First-principles data

Q: What does DFT-r2SCAN give for Sn2Ru3Mn3 (space group P-6m2, #187)?
A: The volume is 15.6 Å^3/atom.

Task: estimate the r2SCAN+rVV10 result for WBaC2 (space group P2_1/c, #14).
Answer: volume 17.2 Å^3/atom

Task: estimate the DFT-r2SCAN result for CaC2-type BaO2.
Answer: volume 16.6 Å^3/atom
When it is measured, the volume is 16.33 Å³/atom (diffraction).

Q: What does DFT-r2SCAN give for Ga2AlB3 (space group P-1)?
A: The volume is 12.7 Å^3/atom.

Task: estimate the DFT-HSE06 result for Fe2GaVO6 (space group R3).
Answer: volume 10.0 Å^3/atom

Task: estimate the r2SCAN+rVV10 result for TaAgSb2Te6 (space group P-1, #2) (spin-restricted).
Answer: volume 29.5 Å^3/atom

Task: estimate the DFT-r2SCAN result for CrV3Zr4As4 (space group Pmmm, #47).
Answer: volume 16.9 Å^3/atom

Task: estimate the r2SCAN+rVV10 result for SnPb5O8 (space group P2/m, #10).
Answer: volume 16.0 Å^3/atom